1. CaCoO2 (P4/mmm), +2% uniaxial strain along [100]: DFT (PBE) magnetic moment per atom 0.49 Bohr magnetons per atom
2. cubic lithium sulfide (Li₂S) (Pn-3m): r2SCAN+D3(BJ) direction-averaged hole mass m_h (harmonic mean) 2.590 m₀
3. trigonal ordered Si₀.₅Ge₀.₅ (P3m1), at 2 GPa: PET-MAD-S 1.6 (machine-learned potential) lowest zone-center optical phonon frequency (negative if imaginary) 60.91 1/cm
4. GeSb2Se4 (R3m): DFT (LDA) (remark: doubtful: it includes the strain energy of another functional's geometry) formation energy from the elements -0.26 eV/atom
5. TaFeGe (P-62m), spins ferromagnetic: r2SCAN+rVV10 (remark: doubtful: it relaxed to a cell whose proportions differ from the given one's by over 8%) magnetic moment per atom 0.54 Bohr magnetons per atom
6. H2MnFeO4 (Pmc21), -1.5% uniaxial strain along [010], other dimensions held: DFT (r2SCAN) magnetic moment per atom 0.12 Bohr magnetons per atom
7. wurtzite AlSb (P63mc), -1.2% biaxial strain in the (0001) plane: DFT (PBE) lattice constant a 4.342 Å, unit-cell edge length c 7.271 Å, mass per unit volume 4.161 g/cm^3, mean nearest-neighbour distance 2.675 Å, shortest Sb–X distance (X in the first shell) 2.675 Å, longest Sb–X distance (X = first-shell neighbor) 2.702 Å; vs measured: unstrained AlSb (sphalerite, F-43m): density 4.218 g/cm³
8. In6GaP5As2 (I4mm), +2.4% biaxial strain in the (001) plane: DFT (PBEsol) calculated energy gap 0.00 eV
9. tin monoxide (SnO), 2D sheet: DFT (PBEsol) calculated energy gap 2.44 eV
10. Sc2InGaO6 (R3), -2% biaxial strain in the (11-20) plane: DFT (PBEsol) electron band mass 0.46 m₀
11. 1T-HfS2 (P-3m1): PBE+D3(BJ) (remark: without LO-TO splitting) top zone-centre optical mode 334 1/cm; vs measured: highest zone-centre phonon 337.4 cm⁻¹ (1T, single crystal, 300 K, Raman scattering)
12. monoclinic indium gallium aluminum phosphide InGaAlP₃ (Cm): SevenNet-0 (machine-learned potential) atomic volume 22.5 A^3/atom
13. ThAl (Cmcm): r2SCAN+SOC density of states within about 0.2 eV of the Fermi energy 0.960 states/eV per atom, average Fermi velocity 3.493 10⁵ m/s
14. orthorhombic niobium titanium vanadium silicide Nb₂TiVSi₄ (Pmm2): DFT (PBEsol) density of states within about 0.2 eV of the Fermi energy 0.489 states/eV per atom
15. trigonal WSSe (P-3m1): DFT (r2SCAN) calculated minimum direct band gap 1.842 eV; vs measured: WSSe (alloy, P63/mmc): optical gap 1.77 eV (1 layer, micro-photoluminescence peak)
16. orthorhombic In₃GaP₃Sb (Pmm2): DFT (PBEsol) atomic volume 25.9 A^3/atom
17. orthorhombic sodium chromium oxide Na₃Cr₄O₈ (Pmmn): PBE+U atomic volume 11.5 A^3/atom
18. zincblende cadmium sulfide: PET-OMat-S+D3(BJ) (machine-learned potential) longitudinal sound speed in the polycrystalline material 4.108 km s⁻¹, aggregate shear-wave velocity V_S 1.889 km s⁻¹, elastic-constant Debye temperature T_D 216.1 K; vs measured: CdS (P63mc): Debye temperature 219 K; CdS (hexagonal, point group 6mm, P63mc): longitudinal speed of sound 4500 m/s (single crystal, extensional mode), transverse speed of sound 1800 m/s, or 1.8 km/s (single crystal, shear mode)
19. TiPtS3Se, sheet: DFT (r2SCAN) (remark: doubtful) electron affinity 5.31 eV
20. Na2PdO6 (R-3): PET-OMat-S (machine-learned potential) lowest zone-center optical phonon frequency (negative if imaginary) 90.12 1/cm
21. tetragonal strontium lead titanium oxide SrPbTi₂O₆ (P4/mmm): DFT (PBEsol) (remark: doubtful) direction-averaged hole mass m_h (harmonic mean) 1.436 m₀
22. cubic intermetallic Li₂PdIn (F-43m): DFT (PBEsol) density of states within about 0.2 eV of the Fermi energy 0.367 states/eV per atom, average Fermi velocity 8.927 10⁵ m/s
23. lead chloride (PbCl₂), 2D sheet, +1% uniaxial strain along a shortest lattice vector, other dimensions held: hybrid DFT (HSE06) E_vac − E_VBM 7.90 eV
24. tetragonal potassium sodium tantalum selenide KNaTa₂Se₆ (P4/mmm): DFT (r2SCAN) atomic volume 26.1 A^3/atom